Simulation summary

- K5RbS6 (Amm2, orthorhombic): GGA-PBE crystallographic density D_x 2.034 g cm⁻³, ⟨d_NN⟩ 2.685 Å, unit cell dimension a 5.991 Å, lattice constant b 14.98 Å, lattice parameter c 8.609 Å, Rb-site bond length averaged over the 2 nearest neighbours 3.339 Å
- InNbO2S2 (Cmmm, orthorhombic): GGA-PBE crystallographic density D_x 4.969 g cm⁻³, ⟨d_NN⟩ 2.175 Å, unit cell dimension a 6.763 Å, lattice constant b 8.940 Å, lattice parameter c 3.359 Å, Nb-site bond length averaged over the 2 nearest neighbours 1.988 Å
- CrSeO4 (C2/c): GGA-PBEsol crystallographic density D_x 3.494 g cm⁻³, ⟨d_NN⟩ 1.731 Å, unit cell dimension a 8.147 Å, lattice constant b 5.889 Å, lattice parameter c 7.777 Å, β (conventional cell) 96.61 degrees
- In2Sc4N3Sb3 (P3m1, trigonal): r2SCAN+rVV10 crystallographic density D_x 5.280 g cm⁻³, ⟨d_NN⟩ 2.355 Å, unit cell dimension a 3.456 Å, lattice parameter c 24.84 Å, d_avg (Sc site to first-shell neighbours) 2.726 Å
- Pt2Hg2O7 (Fd-3m, cubic), -1% uniaxial strain along [001]: GGA-PBE crystallographic density D_x 10.92 g cm⁻³, ⟨d_NN⟩ 2.059 Å, shortest Pt–neighbor distance in the first coordination shell 1.991 Å, maximum first-shell bond length around platinum 1.999 Å, average lateral strain 0.324 %
- Li2RhAl (F-43m): GGA-PBEsol crystallographic density D_x 4.568 g cm⁻³, ⟨d_NN⟩ 2.570 Å, unit cell dimension a 5.935 Å, Rh-site bond length averaged over the 8 nearest neighbours 2.570 Å; vs expt.: a = 6.011 Å (diffraction)
- Ru3Cu (Pmm2, orthorhombic): r²SCAN crystallographic density D_x 11.54 g cm⁻³, ⟨d_NN⟩ 2.586 Å, unit cell dimension a 2.703 Å, lattice constant b 4.222 Å, lattice parameter c 4.625 Å, Cu-site bond length averaged over the 12 nearest neighbours 2.647 Å
- AlSb (F-43m): GGA-PBE crystallographic density D_x 4.097 g cm⁻³, ⟨d_NN⟩ 2.695 Å, unit cell dimension a 6.224 Å, minimum pair distance r_min around Al sites 2.695 Å; vs expt.: density 4.26 g/cm³ (300 K), a = 6.14 Å (cubic)
- fluorite-type SrCl2 (Fm-3m), started as fluorite: GGA-PBEsol crystallographic density D_x 3.196 g cm⁻³, ⟨d_NN⟩ 2.991 Å, unit cell dimension a 6.907 Å, minimum pair distance r_min around Sr sites 2.991 Å; vs expt.: density 3.052 g/cm³ (cubic, 298 K), a = 6.971 Å (diffraction)
- Mg2AsI (R3m, rhombohedral): PBE+D3(BJ) crystallographic density D_x 3.393 g cm⁻³, ⟨d_NN⟩ 2.602 Å, unit cell dimension a 4.405 Å, lattice parameter c 21.89 Å, I-site bond length averaged over the 3 nearest neighbours 2.929 Å
- In4P3N (P-43m, cubic), +1.6% biaxial strain in the (001) plane: GGA-PBE crystallographic density D_x 4.930 g cm⁻³, ⟨d_NN⟩ 2.392 Å, shortest In–neighbor distance in the first coordination shell 2.286 Å, maximum first-shell bond length around indium 2.572 Å, (001) out-of-plane strain -1.793 %
- rutile WO2 (P4_2/mnm, tetragonal): GGA-PBE crystallographic density D_x 10.62 g cm⁻³, ⟨d_NN⟩ 1.980 Å, unit cell dimension a 4.995 Å, lattice parameter c 2.705 Å, W-site bond length averaged over the 6 nearest neighbours 2.032 Å; vs expt.: WO2 (P21/c): density 10.8 g/cm³
- HfZrGe2O8 (Pmmm, orthorhombic): GGA-PBE crystallographic density D_x 6.526 g cm⁻³, ⟨d_NN⟩ 1.989 Å, unit cell dimension a 3.091 Å, lattice constant b 6.661 Å, lattice parameter c 6.710 Å, Ge-site bond length averaged over the 8 nearest neighbours 2.267 Å
- CdI2-type MgBr2: PBE+D3(BJ) crystallographic density D_x 3.864 g cm⁻³, ⟨d_NN⟩ 2.673 Å, unit cell dimension a 3.818 Å, lattice parameter c 6.267 Å, Br-site bond length averaged over the 3 nearest neighbours 2.673 Å; vs expt.: density 3.72 g/cm³ (trigonal), a = 3.818, c = 6.202 Å (hexagonal)
- SmS (Fm-3m, cubic), +2% uniaxial strain along [110]: GGA-PBEsol crystallographic density D_x 6.522 g cm⁻³, ⟨d_NN⟩ 2.843 Å, shortest Sm–neighbor distance in the first coordination shell 2.843 Å, maximum first-shell bond length around samarium 2.859 Å, average lateral strain -0.520 %; vs expt.: unstrained SmS (NaCl type, Fm-3m): density 5.717 g/cm³ (powder, 301 K, X-ray diffraction)
- NaMgAlS3 (C2/c, monoclinic): r²SCAN crystallographic density D_x 2.239 g cm⁻³, ⟨d_NN⟩ 2.336 Å, unit cell dimension a 6.744 Å, lattice constant b 12.39 Å, lattice parameter c 6.881 Å, β (conventional cell) 118.5 degrees
- MoRu2IrO8 (Pmmm): GGA-PBE crystallographic density D_x 7.817 g cm⁻³, ⟨d_NN⟩ 1.969 Å, unit cell dimension a 3.148 Å, lattice constant b 6.441 Å, lattice parameter c 6.478 Å, Mo-site bond length averaged over the 6 nearest neighbours 1.986 Å
- Pd2NCl (P4_2, tetragonal): GGA-PBE crystallographic density D_x 5.486 g cm⁻³, ⟨d_NN⟩ 1.991 Å, unit cell dimension a 7.235 Å, lattice parameter c 6.068 Å, Cl-site bond length averaged over the 2 nearest neighbours 2.437 Å
- Pd4Al3Ga (R3, rhombohedral): r²SCAN crystallographic density D_x 8.268 g cm⁻³, ⟨d_NN⟩ 2.552 Å, unit cell dimension a 6.893 Å, lattice parameter c 8.439 Å, Ga-site bond length averaged over the 13 nearest neighbours 2.801 Å
- Ru8N5 (P4/mmm): GGA-PBEsol crystallographic density D_x 10.46 g cm⁻³, ⟨d_NN⟩ 2.040 Å, unit cell dimension a 4.146 Å, lattice parameter c 8.110 Å, d_avg (Ru site to first-shell neighbours) 2.081 Å
- Ga3AsSb2 (Cc), P1 order: GGA-PBEsol crystallographic density D_x 5.494 g cm⁻³, ⟨d_NN⟩ 2.528 Å, unit cell dimension a 7.308 Å, lattice constant b 12.67 Å, lattice parameter c 7.302 Å, β (conventional cell) 109.3 degrees
- zinc-blende AlP, +1.2% biaxial strain in the (110) plane: GGA-PBE crystallographic density D_x 2.261 g cm⁻³, ⟨d_NN⟩ 2.393 Å, shortest Al–neighbor distance in the first coordination shell 2.393 Å, maximum first-shell bond length around aluminum 2.407 Å, (110) out-of-plane strain -0.698 %; vs expt.: unstrained AlP (sphalerite, F-43m): density 2.36 g/cm³ (X-ray density)
- Ti3FeSi4 (R3, rhombohedral): GGA-PBE crystallographic density D_x 4.558 g cm⁻³, ⟨d_NN⟩ 2.470 Å, unit cell dimension a 6.936 Å, lattice parameter c 8.179 Å, Ti-site bond length averaged over the 13 nearest neighbours 2.779 Å
- NbPt2Se6 (P-3m1, trigonal): rev-vdW-DF2 crystallographic density D_x 8.167 g cm⁻³, ⟨d_NN⟩ 2.560 Å, unit cell dimension a 3.678 Å, lattice parameter c 16.61 Å, Nb-site bond length averaged over the 6 nearest neighbours 2.650 Å
- TaMo (R-3m, rhombohedral): GGA-PBEsol crystallographic density D_x 13.64 g cm⁻³, ⟨d_NN⟩ 2.727 Å, unit cell dimension a 3.062 Å, lattice parameter c 12.46 Å, Ta-site bond length averaged over the 6 nearest neighbours 2.727 Å
- WHfSe2Te2 (P-6m2, hexagonal): rev-vdW-DF2 (remark: doubtful) crystallographic density D_x 8.950 g cm⁻³, ⟨d_NN⟩ 2.738 Å, unit cell dimension a 3.417 Å, lattice parameter c 14.23 Å, Hf-site bond length averaged over the 6 nearest neighbours 2.907 Å
- WP (I4_1md, tetragonal): GGA-PBE crystallographic density D_x 12.16 g cm⁻³, ⟨d_NN⟩ 2.467 Å, unit cell dimension a 3.235 Å, lattice parameter c 11.21 Å, W-site bond length averaged over the 6 nearest neighbours 2.471 Å; vs expt.: WP (Pnma): density 12.365 g/cm³ (X-ray)
- inverse Heusler Mn2CoGe (F-43m, cubic): GGA-PBE (remark: doubtful) crystallographic density D_x 8.508 g cm⁻³, ⟨d_NN⟩ 2.483 Å, unit cell dimension a 5.734 Å, Ge-site bond length averaged over the 8 nearest neighbours 2.483 Å; vs expt.: a = 5.8 Å (polycrystal, powder XRD)
- orthorhombic perovskite RbNbO3: GGA-PBEsol crystallographic density D_x 5.595 g cm⁻³, ⟨d_NN⟩ 2.081 Å, unit cell dimension a 3.984 Å, lattice constant b 5.794 Å, lattice parameter c 5.821 Å, Rb-site bond length averaged over the 11 nearest neighbours 2.864 Å; vs expt.: a = 3.994, b = 5.822, c = 5.865 Å (orthorhombic perovskite, single crystal, 293 K, single-crystal XRD, on the paper's own axes)
- LaMnZn2 (P4/mmm), spins alternating (110) planes: GGA-PBEsol crystallographic density D_x 7.311 g cm⁻³, ⟨d_NN⟩ 2.772 Å
- ScPb2TaO6 (Amm2, orthorhombic): GGA-PBE crystallographic density D_x 8.601 g cm⁻³, ⟨d_NN⟩ 2.053 Å, unit cell dimension a 8.170 Å, lattice constant b 5.847 Å, lattice parameter c 5.951 Å, Ta-site bond length averaged over the 4 nearest neighbours 1.932 Å
- LiNiO2 (P4/mmm, tetragonal): GGA-PBEsol crystallographic density D_x 5.265 g cm⁻³, ⟨d_NN⟩ 1.897 Å, unit cell dimension a 2.849 Å, lattice parameter c 3.794 Å, Ni-site bond length averaged over the 6 nearest neighbours 1.975 Å; vs expt.: LiNiO2 (R-3m): density 4.8 g/cm³